Simulation summary

monoclinic KSnFI2 (P2_1/m, No. 11), +3% biaxial strain in the (001) plane by Hartree-Fock => calculated direct band gap 8.496 eV
hexagonal MgGa2 (P6/mmm, No. 191) by HSE (remark: doubtful: it includes the strain energy of another functional's geometry) => E_f -0.10 eV/atom [expt.: MgGa2 (phase not stated): formation enthalpy = -27.72 kJ/mol (derived from measured fusion and liquid mixing enthalpies, fusion and mixing calorimetry)]
tetragonal HfPdZn4 (P4/mmm, No. 123) by GGA-PBEsol (remark: without LO-TO splitting) => highest Γ-point phonon frequency 195 cm^-1
cubic IrRhCdAl (F-43m, No. 216) by HSE => E_f -0.56 eV/atom
tetragonal bismuth oxytelluride (Bi2O2Te) (I4/mmm, No. 139), +1.6% biaxial strain in the (110) plane, other dimensions held by GGA-PBEsol => DOS near E_F (about ±0.2 eV) 0.068 states/eV per atom, E(ε) − E(0) 5.593 meV/atom, mean in-plane stress σ_∥ (positive = tensile) 2.688 GPa
cubic Rb2PdCuF6 (Fm-3m, No. 225), on the lattice of Rb2PdAgF6 by r²SCAN => net magnetization 0.10 μ_B/atom
GaAl2As3 (Cmc21) by r2SCAN+D3(BJ)-ATM => E_f -0.55 eV/atom
thortveitite-type scandium disilicate, -2.4% biaxial strain in the (001) plane by SevenNet-l3i5 (machine-learned potential) => atomic volume 11.5 Å³/atom [expt.: unstrained Sc2Si2O7 (C2/m): volume = 11.47 Å³/atom (diffraction)]
hexagonal AgCuFe2O4 (P-6m2, No. 187) by SCAN+rVV10 (remark: doubtful: it includes the strain energy of another functional's geometry) => E_f -0.99 eV/atom
tetragonal lanthanum copper oxysulfide (LaCuOS) (P4/nmm, No. 129) by GGA-PBEsol => D_calc 6.406 g/cm3, average nearest-neighbor distance ⟨d_NN⟩ 2.359 angstrom, a 3.936 angstrom, length of lattice vector c 8.385 angstrom, average La-site bond length (4 nearest neighbors) 2.339 angstrom [expt.: density = 6.14 g/cm³ (measured density), a = 3.996, c = 8.517 Å (diffraction)]
trigonal CaAl2Ge2 (P-3m1, No. 164) by SevenNet-0 (machine-learned potential) (remark: without LO-TO splitting) => highest Γ-point phonon frequency 255 cm^-1
tetragonal Zr2WSi2 (P4/mbm, No. 127) by vdW-DF-cx => atomic volume 16.8 Å³/atom
wurtzite aluminum arsenide by AM05 => atomic volume 23.0 Å³/atom [expt.: AlAs (F-43m): volume = 22.67 Å³/atom (diffraction)]
NbRh (P4/mmm), +2.4% shear strain between [100] and [001] by GGA-PBEsol => frequency of the lowest Γ-point optical mode (negative values denote imaginary frequencies) 154.9 cm^-1
tetragonal BeCN2 (I-4m2, No. 119) by r2SCAN-L (remark: doubtful) => reciprocal of the direction-averaged inverse hole effective mass 0.793 m_e
hexagonal zinc(II) oxide (ZnO) (P6_3mc, No. 186) by HSE => calculated electronic band gap 2.45 eV [expt.: ZnO (hexagonal, P63mc): band gap = 3.3 eV]
tetragonal BaMgGa2Al (I-4m2, No. 119) by PET-MAD-S 1.6 (machine-learned potential) => K_0 45 GPa
hexagonal Ta2IrAl3 (P6_3/mmc, No. 194) by HSE => atomic volume 15.2 Å³/atom
TaSi3Ge4 (R3m) by PET-OMAD-S (machine-learned potential) => atomic volume 21.8 Å³/atom
cubic IrPdCuGa (F-43m, No. 216), +1% biaxial strain in the (001) plane by rev-vdW-DF2 => atomic volume 13.9 Å³/atom
tetragonal CuNi2Si (I4/mcm, No. 140), on the lattice of PtNi2Si by GGA-PBEsol => electron-phonon resistivity at 300 K 17.7 uOhm cm
tetragonal Ca2CuIn (P4/mmm, No. 123) by PET-OMat-S (machine-learned potential) => K_0 37 GPa
rhombohedral Zr4CN3 (R-3m, No. 166), +4.5% shear strain between [0001] and [1-100] by r2SCAN+SOC => DOS near E_F (about ±0.2 eV) 0.289 states/eV per atom
double perovskite Ba2MgTeO6 by rSCAN => electron effective mass 0.37 m_e
tetragonal Cd2SnS4 (I-42m, No. 121) by GGA-PBEsol => calculated electronic band gap 1.53 eV
monoclinic Sr2Ag2S2Se (C2/m, No. 12) by GGA-PBEsol => electron effective mass 0.23 m_e
AlPS2Se2 (C2) by N12 => average ε_∞ 5.505, n_avg (long-wavelength limit, mean over directions) 2.346
RbCdClBr2 (P21/m), -1.5% biaxial strain in the (001) plane by GGA-PBEsol => atomic volume 31.1 Å³/atom
tetragonal La3GaO (P4/mmm, No. 123) by r²SCAN => atomic volume 24.5 Å³/atom
tetragonal CdPt5Sb (P4/mmm, No. 123) by GGA-PBEsol => E_f -0.24 eV/atom
orthorhombic NbV2Mn3Al6 (Imm2, No. 44) by GGA-PBEsol (remark: doubtful: the gap is so narrow that the bands may be inverted) => electron effective mass 0.69 m_e
Al4PAs3 (C2/m) by AM05 (remark: doubtful: it includes the strain energy of another functional's geometry) => E_f -0.23 eV/atom